* Si₂CGe in P-4m2: optB88-vdW density of states within about 0.2 eV of the Fermi energy 0.044 states/eV per atom
* La₂YAlO₆ in Amm2: PBE computed lowest direct band-gap energy E_dir 3.149 eV
* In₂PSb in P3m1: r²SCAN (remark: doubtful) density of states within about 0.2 eV of the Fermi energy 0.026 states/eV per atom
* WC-type MoN: PBEsol (remark: without LO-TO splitting) ω_max(Γ) 512 cm-1
* PbZnTe2 in I4/mcm, at 3 GPa: SevenNet-0 (machine-learned potential) volume 27.4 A^3/atom
* WRuO₄ in Cmmm, (010) biaxial strain, ε = -1%: r²SCAN computed energy gap 0.00 eV
* Li4AgBr5 in R-3m: PET-MAD-S 1.6 (machine-learned potential) G_Hill 17.45 GPa, Young's modulus (Voigt–Reuss–Hill average) 44.05 GPa, elastic stiffness coefficient c11 53.26 GPa, elastic stiffness coefficient c12 18.20 GPa, elastic stiffness coefficient c13 19.53 GPa, elastic stiffness coefficient c33 56.82 GPa
* SrAl₂HfO₆ in I-42m: r²SCAN hole effective mass (harmonic mean over directions) 1.009 m_e
* BiSbSeTe₂ in Cm: PET-OMat-S+D3(BJ) (machine-learned potential) volume 31.4 A^3/atom
* Mg₂SSe in P-4m2, uniaxial strain ε = -1.6% along [001]: PBE0 computed lowest direct band-gap energy E_dir 4.549 eV
* Ba3ZrTi2O9 in P4/mmm, +0.5% biaxial strain in the (001) plane: PBEsol lattice strain perpendicular to the (001) planes -0.300 %
* SnC in P6₃mc, (0001) biaxial strain, ε = +2%: PBEsol me* 0.07 m_e
* NiIrCl₆ in C2, uniaxial strain ε = -3% along [100]: LDA volume 18.7 A^3/atom
* TiSiO4 in P2, at 5 GPa: r²SCAN (remark: doubtful) me* 3.05 m_e
* HfGeO₄ in Cmmm, uniaxial strain ε = +0.75% along [010]: PBE E_strain 0.776 meV/atom, stress along the uniaxial loading direction (positive for tension) 3.329 GPa
* κ-Fe₃AlC: PET-OMat-S (machine-learned potential) lowest q = 0 optical phonon frequency ν_opt (minus sign if imaginary) 177.3 cm-1
* Hg₅Se₂Te₃ in I-4m2: PBEsol lowest q = 0 optical phonon frequency ν_opt (minus sign if imaginary) 16.56 cm-1
* AlNbAs₂Cl₂ in P2/m, P = 4 GPa: r2SCAN+D3(BJ) d_max from Al to its first coordination shell 2.539 angstrom, relative volume variation -8.564 %
* Ru: SevenNet-0 (machine-learned potential) volume 13.9 A^3/atom [lab value: volume 13.55 Å³/atom (diffraction)]
* Ge₂HfTiO₆ in P4/mmm: MACE-MPA-0 (machine-learned potential) E_form -2.19 eV per atom
* NbMoN2 in P-3m1, +2% biaxial strain in the (0001) plane, other dimensions held: r²SCAN computed energy gap 0.00 eV
* InGaPAs in P3m1, uniaxial strain ε = +0.75% along [0001]: PBEsol computed energy gap 0.23 eV
* AgCu₅Sn₂ in Pm, +3% (100) biaxial strain, out-of-plane dimension fixed: PBEsol density of states within about 0.4 eV of the Fermi energy 0.270 states/eV per atom, E_strain 19.54 meV/atom, average of the two in-plane principal stresses (tension taken as positive) 6.875 GPa
* h-BN in P63/mmc, at 3 GPa: PBE0 computed lowest direct band-gap energy E_dir 5.246 eV [lab value: BN (hexagonal layered, P63/mmc): smallest direct gap 6.36 eV (film, 300 K, photocurrent excitation spectroscopy)]